First-principles data

Calculations on fluorite-type Al2Cu (No. 225) (+3% (001) biaxial strain, out-of-plane dimension fixed) with PBEsol yield a mean distance to the nearest neighbour of 2.531 Å, a shortest distance from Al to its first shell of neighbours of 2.531 Å and a longest distance from Al to its first shell of neighbours of 2.531 Å.
With MACE-MPA-0 (machine-learned potential), we obtain for NiO (Fm-3m) (+2.4% biaxial strain in the (001) plane, other dimensions held) (remark: not the ground state) an energy relative to the unstrained cell of 15.89 meV/atom and a mean in-plane stress, positive in tension of 10.65 GPa.
Calculations on rhombohedral K3RbSeO4 (No. 160) with MACE-MPA-0 (machine-learned potential) yield a volume of 25.4 Å³/atom.
With MACE-MPA-0 (machine-learned potential), we obtain for hexagonal EuCo2Al9 (No. 191) ([1-100] axis strained uniaxially by +3%) an energy relative to the unstrained cell of 4.439 meV/atom and a uniaxial stress, positive in tension of 2.740 GPa.
With PET-MAD-S 1.6 (machine-learned potential), we obtain for cubic Ta4InTe4Se4 (No. 216) an energy of formation of -0.67 eV/atom.
When InAs (F-43m) is measured, the band gap is 0.36 eV (zinc blende). With HSE06, we obtain for zinc-blende indium arsenide a calculated band gap of 0.37 eV.
With MACE-MPA-0 (machine-learned potential), we obtain for FeB-type hafnium monosilicide (No. 62) ([100] axis strained uniaxially by -1%) an energy relative to the unstrained cell of 1.076 meV/atom and a uniaxial stress, positive in tension of -2.014 GPa.
With PBEsol, we obtain for Ca2TaO4 (Cmce) (on the lattice of Ca2RuO4) a density of states within about 0.4 eV of the Fermi level of 0.316 states/eV per atom.
With PBE, we obtain for monoclinic NbTiGeSi3 (No. 5) a density of states within about 0.2 eV of the Fermi level of 0.274 states/eV per atom.
Calculations on monoclinic PtWSe4 (No. 10) (pressure: 1 GPa) with optB88-vdW yield a volume of 22.2 Å³/atom.
With PET-OMAD-S (machine-learned potential), we obtain for tetragonal Li3PTe4 (No. 121) (remark: doubtful: it relaxed to a cell whose proportions differ from the given one's by over 8%) a volume of 28.5 Å³/atom.
As measured, FeCo (Pm-3m) has a density of 8.2 g/cm³ (wairauite) and a = 2.86 Å (wairauite). Calculations on B2 FeCo (Pm-3m) with r²SCAN yield a density of 8.341 g/cm³, a mean distance to the nearest neighbour of 2.458 Å, a lattice constant a of 2.838 Å and a mean distance from the Co site to its 8 nearest neighbours of 2.458 Å.
In the lab, unstrained Fe0.5Ni0.5 (alloy, Fm-3m) shows a saturation moment per atom of 1.65 μB (magnetisation). With LAK, we obtain for L10 NiFe ([001] axis strained uniaxially by -0.75%) a net moment of 1.81 μB/atom.
Calculations on rhombohedral HfZr2MoF12 (No. 166) with PBEsol yield an energy of formation of -3.04 eV/atom.
Calculations on orthorhombic TaTi3Si4 (No. 47) with SevenNet-l3i5 (machine-learned potential) yield an energy of formation of -0.45 eV/atom.
Calculations on hexagonal TaNbC2 (No. 187) ([11-20], [1-100] shear strain component = +1.5%) with PET-OMat-S (machine-learned potential) yield an energy relative to the unstrained cell of 0.939 meV/atom and a shear stress of 1.847 GPa.
Calculations on monoclinic In2GaAlO6 (No. 8) with LDA yield an energy of formation of -2.24 eV/atom.
Calculations on GaAl2P3 (Cmc21) (Cmc21 order with 44% unlike pairs) with PBE yield a density of 2.870 g/cm³, a mean distance to the nearest neighbour of 2.380 Å, a lattice constant a of 3.889 Å, a lattice constant b of 20.18 Å and a lattice constant c of 6.388 Å.
Calculations on cubic cuprous oxide (Cu2O) (No. 224) ([110] axis strained uniaxially by +1.5%) with MACE-MPA-0 (machine-learned potential) yield an energy relative to the unstrained cell of 0.208 meV/atom and a uniaxial stress, positive in tension of 0.338 GPa.
Calculations on cubic MgAl (No. 227) with PBEsol (remark: doubtful) yield a density of states within about 0.2 eV of the Fermi level of 0.422 states/eV per atom.
Calculations on trigonal Pb2SnI6 (No. 164) (-1.5% equibiaxial strain in (0001)) with HSE06@PBE yield a calculated band gap of 2.52 eV.
With SevenNet-l3i5 (machine-learned potential), we obtain for orthorhombic LaScAl2O6 (No. 44) (remark: without LO-TO splitting) a top optical phonon of 712 cm-1.
Measurements on CsLiMoO4 (F-43m) find an electronic permittivity of 2.47 (from refractive indices by prism coupling, on a single crystal). Calculations on cubic cesium lithium molybdate with PBEsol yield a lowest optical phonon at the zone centre (negative if imaginary) of -82.03 cm⁻¹, a mean electronic relative permittivity of 2.573, a long-wavelength refractive index (mean over directions) of 1.604 and a birefringence (extraordinary less ordinary index) of 0.000.
With MACE-MPA-0 (machine-learned potential), we obtain for a sheet of GeSb2SeTe3 (+1.2% uniaxial strain in its plane, at right angles to a shortest lattice vector) an energy relative to the unstrained cell of 0.521 meV/atom and a uniaxial stress, positive in tension of 0.626 N/m.